Calculated properties

ZrSiO4 (P2) by GGA-PBE => cell volume per atom 18.8 Å³ per atom; vs measured: ZrSiO4 (I41/amd): volume 10.95 Å³/atom (diffraction)
MgHgZn2Te4 (P-4m2) by GGA-PBE => cell volume per atom 32.5 Å³ per atom
SrHfO<sub>3</sub> (Imma), -3% biaxial strain in the (001) plane by GGA-PBE => cell volume per atom 13.5 Å³ per atom
K<sub>2</sub>AgVS<sub>4</sub> (Fddd) by GGA-PBEsol => cell volume per atom 25.0 Å³ per atom; vs measured: volume 26.18 Å³/atom (diffraction)